* BaPtZn [P63/mmc]: HSE06 (remark: without LO-TO splitting) top optical phonon 168 cm⁻¹
* ordered AlP$_{0.4}$As$_{0.6}$ [C2]: SevenNet-0 (machine-learned potential) (remark: without LO-TO splitting) top optical phonon 391 cm⁻¹
* PtCuPd$_4$Fe$_2$ [Cmmm], at 16 GPa: r²SCAN (remark: without LO-TO splitting) top optical phonon 282 cm⁻¹
* L12 Ir$_3$V, +1.5% strain applied along the [001] axis: HSE06 (remark: without LO-TO splitting) top optical phonon 195 cm⁻¹
* InB$_4$N$_3$P$_2$ [Cm]: PBEsol (remark: without LO-TO splitting) top optical phonon 1198 cm⁻¹
* NiMn$_2$Cr [P4/mmm]: optPBE-vdW (remark: doubtful; without LO-TO splitting) top optical phonon 277 cm⁻¹
* hcp Ag [P6$_3$/mmc], +1.5% [11$\bar{2}$0]/[0001] shear strain: PBEsol (remark: without LO-TO splitting) top optical phonon 173 cm⁻¹
* Ga4Te3Se [P3m1]: LDA (remark: without LO-TO splitting) top optical phonon 298 cm⁻¹
* HgCd$_2$STe$_2$ [Imm2]: r²SCAN (remark: without LO-TO splitting) top optical phonon 233 cm⁻¹
* YRb$_3$Br$_6$ [R$\bar{3}$]: SevenNet-0 (machine-learned potential) (remark: without LO-TO splitting) top optical phonon 170 cm⁻¹
* YScCu2O2Te2 [P4mm]: PBEsol (remark: without LO-TO splitting) top optical phonon 501 cm⁻¹
* wurtzite AlN [P63mc], -2.25% biaxial strain in the (11-20) plane: PBEsol (remark: without LO-TO splitting) top optical phonon 740 cm⁻¹ [measured: AlN (F-43m): highest zone-centre phonon = 646 cm⁻¹ (film, infrared spectroscopic ellipsometry)]
* ordered Sc$_{0.875}$In$_{0.125}$N [Cmmm]: PBEsol (remark: without LO-TO splitting) top optical phonon 631 cm⁻¹
* HgZn$_6$Se$_3$Te$_4$ [R3m]: PBEsol (remark: without LO-TO splitting) top optical phonon 226 cm⁻¹
* B$_3$N$_2$P [C222]: GFN1-xTB (tight binding) (remark: without LO-TO splitting) top optical phonon 1053 cm⁻¹
* Zn$_2$HgCdSe$_4$ [P$\bar{4}$2m], with the lattice vectors of CdHgZn$_2$S$_4$: Stillinger-Weber (force field) (remark: without LO-TO splitting) top optical phonon 352 cm⁻¹
* PbPtAl$_2$Sr [I4mm]: MACE-MPA-0 (machine-learned potential) (remark: without LO-TO splitting) top optical phonon 277 cm⁻¹
* Ag2CuAsS4 [I-4]: r²SCAN (remark: without LO-TO splitting) top optical phonon 349 cm⁻¹
* SrSb2SnO6 [R3], +1.5% uniaxial strain along [0001]: PBEsol (remark: without LO-TO splitting) top optical phonon 656 cm⁻¹
* Y$_3$AsS$_2$ [P$\bar{3}$m1]: PBEsol (remark: without LO-TO splitting) top optical phonon 283 cm⁻¹
* MoNi3 [P63/mmc]: MACE-MPA-0 (machine-learned potential) (remark: without LO-TO splitting) top optical phonon 212 cm⁻¹
* CuAuSrGe$_2$ [I$\bar{4}$m2], under biaxial strain of +1.5% in the (001) plane: HSE12 (remark: without LO-TO splitting) top optical phonon 226 cm⁻¹
* SrPdAuAg [I-4m2]: PET-MAD-S 1.6 (machine-learned potential) (remark: without LO-TO splitting) top optical phonon 160 cm⁻¹
* AgAuPdY [I$\bar{4}$m2]: PBEsol (remark: without LO-TO splitting) top optical phonon 187 cm⁻¹